DFT results

crystal  space group  system  lab value  theory  remark  result
Y-Fe-Ru-Pb compound Y12Fe2Ru3Pb  Immm, orthorhombic  -  -  DFT-r2SCAN  -  maximum local magnetic moment 2.17 Bohr magnetons; saturation magnetisation μ_0M_s 0.09 T; absolute DOS spin polarization at EF 15 %; FM stabilisation energy against the most favourable competing order 19 meV per magnetic atom
Ti3Mn3GeSi2  P-62m  -  -  DFT-r2SCAN  -  bulk modulus 120 GPa
GaTiN (gallium titanium nitride)  Cmce, orthorhombic  -  -  DFT-r2SCAN  -  calculated density 5.77 g cm⁻³; formation energy with respect to competing phases 56 meV per atom; energy of cohesion 5.34 eV/atom; DOS at the Fermi level 0.34 per eV per atom
AuIr4Te10  C2/m  no spin  -  r²SCAN+rVV10  -  ΔEf -0.30 eV/atom
Mg4(BH4)(BO3)2F  C2/c, monoclinic  -  -  DFT-HSE06  -  theoretical smallest valence-to-conduction band separation at the same k-point 6.88 eV
NiSO3·5H2O  P1, triclinic  -  -  r²SCAN+rVV10  -  net spin moment 0.00 μB/atom
K2RuO2 (potassium ruthenium oxide)  I4/mmm, tetragonal  -  -  DFT-r2SCAN  -  V/N 21.8 Å^3/atom
Zr3O  R-3c  -  -  DFT-r2SCAN  -  net spin moment 0.00 μB/atom
Mn2SiO5  I4_1/a, tetragonal  -  -  DFT-r2SCAN  -  theoretical smallest valence-to-conduction band separation at the same k-point 0.72 eV
Sr3PtTe4  C2/m  -  -  DFT-r2SCAN  -  net spin moment 0.00 μB/atom
MoMnC (molybdenum manganese carbide)  P2_1/c, monoclinic  (10-1) slab  -  DFT-r2SCAN  -  E_surf 2.25 J/m2
SrMnO2 (strontium manganese oxide)  P3m1, trigonal  (10-12) slab  -  r²SCAN+U  may be polar  E_surf 0.82 J/m2
Y-Co-Cu compound YCo3Cu2  P6/mmm, hexagonal  double counting: fixed, bands: r2scan, kelvin: 600  -  r²SCAN+DMFT at 600 K with a fixed double counting, paramagnetic  -  DMFT spectral gap in the paramagnetic state 0.0 eV; largest long-lived local moment along one axis in paramagnetic DMFT 0.72 Bohr magnetons; largest single-axis instantaneous local moment from dynamical mean-field theory 1.53 Bohr magnetons
CaLaMgTaO6  Pc  -  -  evGW0  -  theoretical energy gap 7.35 eV
Fe9B (iron boride)  P6_3/mmc, hexagonal  -  -  DFT-r2SCAN  -  bulk modulus 191 GPa
Ba-Mg-In compound Ba3Mg2In3  Cmcm, orthorhombic  -  -  DFT-r2SCAN  -  ΔEf -0.44 eV/atom
Nb3MoO8  Cm  -  -  r²SCAN+U  -  net spin moment 0.00 μB/atom
Mn-Pd compound Mn5Pd3  Cmmm, orthorhombic  -  -  DFT-r2SCAN  -  modulus of rigidity (G) 65 GPa; elastic modulus (E) 167 GPa
LaTaTcO6  F-43m  -  -  r²SCANh  -  ΔEf -2.82 eV/atom
Ni3Te5 (nickel telluride)  C2/m, monoclinic  -  -  r²SCAN+rVV10  -  net spin moment 0.00 μB/atom
Ti-Co-Be compound TiCo2Be  P4/mmm, tetragonal  (102) slab  -  DFT-r2SCAN  -  electron work function 4.48 eV
Fe16Al4Ge3O32  P1  -  -  DFT-r2SCAN  -  theoretical energy gap 0.34 eV
YPtAs  P63/mmc  -  -  DFT-r2SCAN  -  V/N 20.3 Å^3/atom
MgReN3 (magnesium rhenium nitride)  Aem2, orthorhombic  -  -  DFT-r2SCAN  -  net spin moment 0.00 μB/atom
Sr3AuPO2  Pmm2, orthorhombic  -  -  DFT-r2SCAN  the magnetic order is undecided  maximum local magnetic moment 0.02 Bohr magnetons; saturation magnetisation μ_0M_s 0.01 T; absolute DOS spin polarization at EF 35 %
Sr2HgTl  Fm-3m  -  -  r²SCAN+rVV10  -  theoretical energy gap 0.00 eV
Si2Sb2Te  P2/c, monoclinic  -  -  r²SCAN+rVV10  -  ΔEf -0.01 eV/atom
ErNi2ScO5 (erbium nickel scandium oxide)  Pbam, orthorhombic  -  -  r²SCAN+U  -  ΔEf -2.71 eV/atom
CsNa3TiS4 (cesium sodium titanium sulfide)  P-43m, cubic  -  -  HSEsol  -  theoretical energy gap 3.78 eV
Bi2Se3 (bismuth selenide)  C2/m, monoclinic  -  Bi2Se3 (R-3m): volume 28.38 Å³/atom (diffraction)  r²SCAN+rVV10  -  V/N 28.8 Å^3/atom
Ga6AlAs7 (gallium aluminum arsenide)  R3, rhombohedral  -  -  DFT-r2SCAN  -  V/N 22.8 Å^3/atom
BiAl3Te6 (bismuth aluminum telluride)  P2_1/c, monoclinic  -  -  r²SCAN+rVV10  -  V/N 35.3 Å^3/atom